Computed values

monoclinic NdSiS₃ (P2₁/c) by r²SCAN+rVV10 => E_f -1.59 eV/atom
cubic CdMn₄Se₈ (F4̄3m) by r2SCAN => E_f -0.69 eV/atom
ScZrTcRu (F-43m) by PBEsol => E_f -0.39 eV/atom
rhombohedral Pd₃₂Ga₃Te₉ (R3) by r2SCAN => E_f -0.35 eV/atom
Sr10Fe10O29 (Pmmm) by r²SCAN+U => E_f -2.27 eV/atom
Ta2C (P-31m) by r2SCAN => E_f -0.64 eV/atom; vs experimental value: Ta2C (P-3m1): formation enthalpy = -200.4 kJ/mol (powder, 298 K, torsion-effusion CO equilibrium pressures at 1740-1900 K)
orthorhombic ordered CdTe₀.₇₅Se₀.₂₅ (Pmm2) by r2SCAN => E_f -0.61 eV/atom
orthorhombic Y₃HfN₄ (Cmmm) by r2SCAN => E_f -1.97 eV/atom
monoclinic PdAu₄ (C2/m) by r2SCAN => E_f -0.06 eV/atom
rhombohedral Mn₆Fe₇ (R3̄m) by r2SCAN => E_f 0.04 eV/atom
orthorhombic SrPt₃O₆ (Cmmm) by r2SCAN => E_f -1.17 eV/atom
orthorhombic Co₄InAs₃ (Imm2) by r²SCAN+rVV10 => E_f -0.15 eV/atom